First-principles data

At the PBEsol0 level, BaAl2S2Se2 in Cccm shows a calculated band gap of 5.02 eV.
At the PBEsol level, CdZn2BeTe4 in P-42m (keeping the BeMgZn2Te4 lattice) (remark: without LO-TO splitting) shows a maximum zone-center phonon frequency (no LO-TO splitting) of 423 cm⁻¹.
At the HISS level, InZnBa in C2/m shows an electronic DOS in a window of about ±0.2 eV centered on the Fermi energy of 0.556 states/eV per atom.
According to LDA, Au2V3 in I4/mmm has a calculated band gap of 0.00 eV.
According to HSE06, Ni4CaO8 in R-3m (remark: doubtful) has a calculated band gap of 1.66 eV.
According to PBEsol, K2TeBr4 in I4/mmm has a static k value of 7.8.
At the r2SCAN level, Pb3ZnS3Te in R3m shows an atomic volume of 29.0 A^3/atom.
According to r2SCAN, ordered Sn0.5Ge0.5 in R-3m (biaxially strained by +2% in the (0001) plane) has a unit-cell edge length a of 4.421 Å, a c lattice constant of 21.27 Å, a density ρ of 5.294 g/cm^3, an average nearest-neighbor distance ⟨d_NN⟩ of 2.650 Å, a d_min(Sn–first shell) of 2.654 Å and a maximum first-shell Sn–neighbour separation r_max of 2.775 Å.
At the PBEsol level, CuAuTiHf in P4mm shows a formation energy per atom of -0.34 eV/atom.
At the r2SCAN level, AlGa2PSb2 in P3m1 (keeping the Ga2AlPAs2 lattice) shows a calculated smallest direct gap of 0.804 eV.
At the PBEsol level, Zn2SiO4 in Cmmm shows an atomic volume of 9.6 A^3/atom. Measurements on Zn2SiO4 (R-3) find a volume of 12.46 Å³/atom (diffraction).
At the HSE03+SOC level, Ag2RuW in Ama2 shows an electronic DOS in a window of about ±0.2 eV centered on the Fermi energy of 0.389 states/eV per atom.